Calculated properties

cubic CGaSc3 [Pm-3m, No. 221] | PET-MAD-S 1.6 (machine-learned potential) | volume: 17.7 Å3/atom
cubic perovskite HfO3Sr | r2SCAN meta-GGA | volume: 13.8 Å3/atom
trigonal GeP2Yb [P3m1, No. 156], under 2 GPa | r2SCAN meta-GGA | volume: 24.2 Å3/atom
orthorhombic CHfSiSn [Pmm2, No. 25] | GGA-PBE | volume: 18.5 Å3/atom
cubic Ac2SnZn [Fm-3m, No. 225], +1% (001) biaxial strain | DFT-LDA | volume: 30.2 Å3/atom
monoclinic ordered Si0.1Ge0.9 [Cm, No. 8] | GGA-PBE | volume: 23.6 Å3/atom
hexagonal Ir11Ni [P-6m2, No. 187] | PET-OMAD-S (machine-learned potential) | volume: 13.8 Å3/atom
monoclinic CdO2Sn [Cm, No. 8], 100% unlike-species pairs, Cm ordering | GGA-PBE | volume: 19.2 Å3/atom
trigonal ordered Si0.5Ge0.25Sn0.25 [P3m1, No. 156], +1% (0001) biaxial strain | GGA-PBE | volume: 25.4 Å3/atom
thortveitite-type As2Ca2O7 | PET-OMat-S+D3(BJ) (machine-learned potential) | volume: 14.7 Å3/atom
bcc Ag | GGA-PBE | volume: 17.9 Å3/atom; vs experiment: Ag (Fm-3m): volume = 17.05 Å³/atom (293 K, diffraction)
orthorhombic Si11Sn [C222, No. 21], -0.8% (001) biaxial strain | r2SCAN meta-GGA | volume: 16.1 Å3/atom